Simulation summary

We ran PBE on tetragonal SiGa (I-4m2) and found that its average volume per atom is 17.2 A^3/atom.

When orthorhombic Ga2BP3 (Imm2) (-1.5% biaxial strain in the (001) plane) is calculated with MACE-MPA-0 (machine-learned potential), the average volume per atom is 17.2 A^3/atom.

We ran r2SCAN on Cs3NbO8 (I-42m) (on the lattice of Rb3NbO8) (remark: without LO-TO splitting) and found that its highest optical phonon frequency at Γ is 921 cm-1.

When tetragonal SrFeO2 (P4/mmm) is calculated with PBEsol, the net spin moment is 0.75 μB per atom.

When rhombohedral Mg2SnGeO6 (R3) (+4.5% shear strain between [1-100] and [0001]) is calculated with HSE06@PBE, the calculated smallest direct gap is 5.257 eV.

When wurtzite CdTe (P63mc) is calculated with PBE, the calculated smallest direct gap is 0.615 eV. When CdTe (P63mc) is measured, the band gap is 1.47 eV (film, UV-Vis absorption).

When cubic MgZnIn4O8 (F-43m) (on the lattice of ZnCdIn4O8) is calculated with PBE, the nearest-neighbor distance averaged over all atoms is 2.135 angstrom and the average nearest-neighbor distance at the 4-coordinate Mg site is 2.099 angstrom.

We ran rigid-ion Morse (force field) on triclinic Li2Sc2SiGe3O12 (P1) (remark: without LO-TO splitting) and found that its highest optical phonon frequency at Γ is 1044 cm-1.